DFT results

W2SSe2Te (#156), P3m1 order with 17% unlike pairs
functional: rev-vdW-DF2
volume: 21 Å³ per atom

Sm2Cr7C3 (#65)
functional: GGA-PBE
volume: 13 Å³ per atom

GeSnO3 (#221)
functional: GGA-PBE
density: 5.941 g/cm³
mean distance to the nearest neighbour: 2.198 Å
lattice constant a: 4.060 Å
mean distance from the Ge site to its 12 nearest neighbours: 2.871 Å

ordered Mg0.25Zn0.75O (#8), +3% biaxial strain in the (001) plane
functional: PW91
hole mass (harmonic mean over directions): 0.599 m_e
energy relative to the unstrained cell: 11.42 meV/atom
mean in-plane stress, positive in tension: 4.840 GPa

RuCoNiSi6 (#156), +5.4% shear strain between [1-100] and [11-20]
functional: PET-OMat-S (machine-learned potential)
energy relative to the unstrained cell: 4.771 meV/atom
shear stress: 2.060 GPa

CoCuAl (#74), at 12 GPa
functional: PET-OMat-S (machine-learned potential)
volume: 12 Å³ per atom

HgMnFeO4 (#7)
functional: r²SCAN
net magnetic moment: 0.0 μB per atom

ZnSnO2 (#99)
functional: mBJ
calculated band gap: 2.6 eV

NiAs-type BiPt (P63/mmc)
functional: GGA-PBE
density: 14.18 g/cm³
mean distance to the nearest neighbour: 2.849 Å
lattice constant a: 4.429 Å
lattice constant c: 5.571 Å
mean distance from the Pt site to its 8 nearest neighbours: 2.880 Å
lab value: a = 4.315, c = 5.49 Å (NiAs type, powder, 298 K, X-ray diffraction)

BaSrZr2O6 (#25), -0.75% biaxial strain in the (001) plane
functional: rigid-ion Morse (force field)
remark: doubtful
energy relative to the unstrained cell: 2.279 meV/atom
mean in-plane stress, positive in tension: -3.413 GPa

strontium hydride fluoride (SrHF) (#216), +1.5% biaxial strain in the (001) plane
functional: AM05
volume: 17 Å³ per atom

InGa2AlSb4 (Pmm2), -0.75% biaxial strain in the (100) plane
functional: GGA-PBEsol
volume: 30 Å³ per atom

ordered In1.5Ga0.5O3 (#155), +1.5% biaxial strain in the (10-10) plane
functional: GGA-PBEsol
remark: doubtful
hole mass (harmonic mean over directions): 1.669 m_e

wurtzite boron nitride
functional: CHGNet 0.3.0+D3(BJ) (machine-learned potential)
volume: 6 Å³ per atom
lab value: BN (F-43m): volume 5.91 Å³/atom (diffraction)

SSeI4 (#65), at 0.5 GPa
functional: rev-vdW-DF2
volume: 37 Å³ per atom

Ru2RhNi (#156)
functional: PET-OMat-S (machine-learned potential)
formation energy: 0.0 eV per atom

AgBiNF (#156)
functional: PBEsol+D3(BJ)
calculated band gap: 0.0 eV

In4P2AsSb (R3m), +1.6% biaxial strain in the (0001) plane, other dimensions held
functional: GFN1-xTB (tight binding)
energy relative to the unstrained cell: 5.608 meV/atom
mean in-plane stress, positive in tension: 1.886 GPa

InGa3Se2S2 (#156), at 4.5 GPa
functional: SevenNet-0+D3(BJ) (machine-learned potential)
volume: 22 Å³ per atom

gamma-trisilicon tetranitride
functional: revPBE
formation energy: -0.9 eV per atom
lab value: formation enthalpy -776 kJ/mol (powder, oxide melt drop solution calorimetry)

ordered W0.75Mo0.25S2 (#187), at 4 GPa
functional: HSE06@PBE
calculated band gap: 1.1 eV
lab value: W0.75Mo0.25S2 (alloy, P63/mmc): optical gap 1.9 eV (1 layer, reflectance contrast at room temperature)

platinum dibismuthide (PtBi2) (#157), -3% biaxial strain in the (0001) plane
functional: PET-OMat-S (machine-learned potential)
volume: 27 Å³ per atom
lab value: unstrained PtBi2 (Pa-3): volume 25.09 Å³/atom (diffraction)

ZnAuGaO4 (#160)
functional: MACE-MPA-0 (machine-learned potential)
volume: 12 Å³ per atom

ordered Ga0.75Al0.25N (#6)
functional: PBE+D3(BJ)
calculated band gap: 2.2 eV
lab value: Ga0.75Al0.25N (alloy, P63mc): band gap 3.95 eV (film, 106 nm, 300 K, spectroscopic ellipsometry)